Within DFT (r2SCAN), Ag<sub>2</sub>AlLu<sub>2</sub> (P4/mbm, #127) is found to have a density of 9.12 g/cm³, an energy above competing phases of 88 meV/atom, a cohesive energy of 3.89 eV/atom and a states at Fermi level of 0.66 per eV per atom. Experimentally, LuO4V (zircon-type, I41/amd) has a density of 6.266 g/cm³ (single crystal, 296 K, X-ray density, single-crystal X-ray diffraction). LuO<sub>4</sub>V (Cmcm, #63) was studied in r2SCAN+U, where its density equals 5.61 g/cm³ and its energy above competing phases equals 77 meV/atom. Cl<sub>3</sub>MgTl (Pnma, #62) was studied in DFT (r2SCAN), where its energy of formation equals -1.80 eV/atom. Within r2SCAN+U+rVV10, Cl<sub>6</sub>CsNiW (P-6m2, #187) is found to have a volume of 29.6 Å³/atom. Within DFT (r2SCAN), BrGeN (Pca2<sub>1</sub>, #29) is found to have a net moment of 0.00 μB/atom. Tl6UO12 (R-3) was studied in DFT (r2SCAN), where its volume equals 14.2 Å³/atom. Within DFT (r2SCAN), CoScTe (Pnma, #62) is found to have a density of 7.27 g/cm³, a cohesive energy of 4.24 eV/atom and a states at Fermi level of 0.267 per eV per atom. AlBaGaTe<sub>4</sub> (P4/nbm, #125) was studied in r2SCAN+rVV10, where its shear modulus equals 16 GPa and its Young's modulus equals 39 GPa. Within DFT-PBE, Se<sub>2</sub>Ta (Pnnm, #58) is found to have an energy of formation of -0.60 eV/atom. BaOs2O6 (P-31m) was studied in DFT (r2SCAN), where its volume equals 15.2 Å³/atom. CaGeRu (Pnma, #62) was studied in DFT (r2SCAN), where its volume equals 18.8 Å³/atom. In experiments on CrF5Ti (C2/c), the saturation moment per atom is 0.254 μB. CrF<sub>5</sub>Ti (C2/c, #15) was studied in DFT (r2SCAN), where its magnetisation equals 0.60 T and its lead of parallel spins over the best other order equals 4 meV per magnetic atom. Within DFT-PBE, B<sub>2</sub>F<sub>7</sub>Na (Cmcm, #63) is found to have a net moment of 0.00 μB/atom. Measurements on O2Si (P3221) find a volume of 12.57 Å³/atom (diffraction). O<sub>2</sub>Si (Aea2, #41) was studied in DFT-PBE, where its volume equals 13.0 Å³/atom. In the lab, CKN (NaCl structure, Fm-3m) shows a density of 1.548 g/cm³. Within DFT (r2SCAN), CKN (I4mm, #107) is found to have a density of 1.62 g/cm³, an energy above competing phases of 127 meV/atom and a cohesive energy of 4.79 eV/atom. KCdCrF5 (Pmmm) was studied in r2SCAN+U, where its largest atomic moment equals 2.93 μB, its magnetisation equals 0.00 T and its lead of parallel spins over the best other order equals -21 meV per magnetic atom. Within DFT (r2SCAN), BFeO<sub>3</sub> (P-31c, #163) is found to have a net moment of 0.00 μB/atom. Within r2SCAN+U, BaO<sub>3</sub>V (P4mm, #99) is found to have a lead of parallel spins over the best other order of -48.3 meV per magnetic atom. As measured, Ag2F (P-3m1) has a formation enthalpy of -211 kJ/mol (298.15 K). Within DFT (r2SCAN), Ag<sub>2</sub>F (I4/mmm, #139) is found to have an energy of formation of -0.80 eV/atom. Within DFT (r2SCAN), BCTh (C2/m, #12) is found to have a net moment of 0.00 μB/atom. CuGa2Se3Br (Cm) was studied in r2SCAN+rVV10, where its density equals 5.12 g/cm³, its energy above competing phases equals 25 meV/atom and its cohesive energy equals 3.48 eV/atom. CuLa<sub>2</sub>O<sub>6</sub>Zr (P2<sub>1</sub>/c, #14) was studied in DFT (r2SCAN), where its volume equals 13.4 Å³/atom. Cl<sub>2</sub>H<sub>4</sub>P<sub>2</sub> (P-1, #2) was studied in r2SCAN+D4, where its density equals 1.72 g/cm³. Ni<sub>2</sub>O<sub>6</sub>RuSc (R3, #146) (start: HSE06) was studied in G0W0 from HSE06, where its band gap by G0W0 from HSE06 equals 2.34 eV, its least direct gap within one spin by G0W0 from HSE06 equals 2.43 eV, its splitting of the conduction edge between the spins by G0W0 from HSE06 equals 2.19 eV and its splitting of the valence edge between the spins by G0W0 from HSE06 equals 0.07 eV.